{"compound": "tantalum diselenide (TaSe2)", "space_group": "Fmm2", "system": "-1% biaxial strain in the (010) plane", "method": "HSE06+D3(BJ)", "cell volume per atom [Å^3/atom]": 20.4, "observed": "unstrained TaSe2 (P63/mmc): volume = 21.58 Å³/atom (diffraction)"}
{"compound": "intermetallic Co2In3", "space_group": "P-3m1", "method": "PET-OMat-S (machine-learned potential)", "bulk elastic modulus [GPa]": 97}
{"compound": "TiRu2Ni", "space_group": "P4/mmm", "method": "PBEsol", "calculated band-gap energy [eV]": 0.00}
{"compound": "intermetallic Co3NiAl2", "space_group": "Cm", "system": "-0.8% biaxial strain in the (100) plane", "method": "r2SCAN", "maximum first-shell bond length around nickel [Å]": 2.647, "out-of-plane strain ε_⊥ for the (100) orientation [%]": 1.240}
{"compound": "intermetallic CaLaNi2Pb2", "space_group": "P-3m1", "method": "PBEsol", "formation energy per atom [eV atom⁻¹]": -0.33}
{"compound": "YRh2P2", "space_group": "P4/nmm", "system": "+1% uniaxial strain along [001]", "method": "EV93", "density of states within about 0.2 eV of the Fermi energy [states/eV per atom]": 0.491}
{"compound": "gold germanide Au5Ge", "space_group": "R32", "method": "HSE06", "calculated band-gap energy [eV]": 0.00}
{"compound": "In1 Sb1 Se2 Te1", "space_group": "P3m1", "method": "vdW-DF3-opt2", "cell volume per atom [Å^3/atom]": 28.2}
{"compound": "intermetallic CoPd4Ni2Au", "space_group": "P4mm", "method": "EAM (force field)", "cell volume per atom [Å^3/atom]": 13.9}
{"compound": "As1 Ga2 In3 Sb4", "space_group": "I-4m2", "method": "HSE06", "calculated band-gap energy [eV]": 0.20}
{"compound": "strontium gadolinium fluoride SrGdF5", "space_group": "P4/mmm", "method": "PBEsol", "magnetic moment per atom [μB per atom]": 1.00}
{"compound": "MnGe", "space_group": "P213", "system": "+2% biaxial strain in the (111) plane, other dimensions held", "method": "PBEsol", "density of states within about 0.2 eV of the Fermi energy [states/eV per atom]": 0.559, "spin polarisation near the Fermi level [%]": -3.22, "largest local magnetic moment (spin contribution) [μ_B]": 2.122, "elastic strain energy [meV atom⁻¹]": 10.15, "direction-averaged in-plane stress σ_ip (positive for tension) [GPa]": 6.479, "observed": "unstrained MnGe (B20, P213): ordered moment = 1.81 μB (for Mn, neutron powder diffraction)"}
{"compound": "Ge1 Se4 Sn3", "space_group": "P2/c", "method": "r2SCAN-L", "cell volume per atom [Å^3/atom]": 27.8}
{"compound": "potassium manganese chloride (KMnCl3)", "space_group": "Pm-3m", "system": "-3% biaxial strain in the (111) plane", "method": "r2SCAN", "remark": "doubtful", "average electron effective mass [m0]": 5.59}
{"compound": "URuB4", "space_group": "Cmmm", "system": "+3% uniaxial strain along [001], other dimensions held", "method": "rev-vdW-DF2", "density of states within about 0.4 eV of the Fermi energy [states/eV per atom]": 1.036}
{"compound": "orthorhombic-I zirconia", "method": "r2SCAN", "lattice parameter a [Å]": 5.101, "lattice parameter b [Å]": 10.10, "cell length c [Å]": 5.273, "crystal density [g/cc]": 6.027, "mean nearest-neighbour distance [Å]": 2.088, "minimum first-shell coordination distance d_min of Zr [Å]": 2.053, "observed": "a = 10.086, b = 5.261, c = 5.091 Å (powder, time-of-flight neutron diffraction, on the paper's own axes); ZrO2 (monoclinic, P21/c): density = 5.7 g/cm³"}
{"compound": "hafnium rhodium phosphide HfRhP", "space_group": "Pnma", "system": "+1.5% biaxial strain in the (001) plane", "method": "HSE03", "cell volume per atom [Å^3/atom]": 15.2}
{"compound": "barium gallium silicide Ba3Ga4Si2", "space_group": "C2/m", "method": "LDA", "density of states within about 0.2 eV of the Fermi energy [states/eV per atom]": 0.503}
{"compound": "Pu4BiSb3", "space_group": "Pm-3m", "method": "PBEsol", "density of states within about 0.2 eV of the Fermi energy [states/eV per atom]": 4.313, "spin polarisation near the Fermi level [%]": 96.83, "Hill shear modulus [GPa]": 31.16, "Hill-averaged Young's modulus [GPa]": 79.88, "stiffness matrix element C11 [GPa]": 174.1, "stiffness matrix element C12 [GPa]": 4.40}
{"compound": "C6H2Cl2O4", "space_group": "P21/c", "system": "at 1.5 GPa", "method": "r2SCAN+D3(BJ)", "lattice parameter a [Å]": 7.419, "lattice parameter b [Å]": 5.434, "cell length c [Å]": 9.413, "crystal density [g/cc]": 2.200, "mean nearest-neighbour distance [Å]": 1.259, "minimum first-shell coordination distance d_min of H [Å]": 0.994, "observed": "C6H2Cl2O4 (P21/c): a = 7.534 Å (single crystal, 100 K, single-crystal X-ray diffraction, on the paper's own axes)"}
{"compound": "HfW3C2N2", "space_group": "R-3m", "method": "OFR2", "calculated band-gap energy [eV]": 0.00}
{"compound": "Al1 As1 Ga1 P1", "space_group": "P3m1", "system": "+3% biaxial strain in the (0001) plane", "method": "BEEF-vdW", "hole effective mass (harmonic mean over directions) [m0]": 0.163, "elastic strain energy [meV atom⁻¹]": 19.72, "direction-averaged in-plane stress σ_ip (positive for tension) [GPa]": 4.557}
{"compound": "S7 Se1 Sn2 Ta2", "space_group": "P3m1", "system": "at 1 GPa", "method": "HSE06", "calculated band-gap energy [eV]": 0.00}
{"compound": "intermetallic Y3Ag2Al7", "space_group": "R-3m", "method": "r2SCAN", "cell volume per atom [Å^3/atom]": 19.3}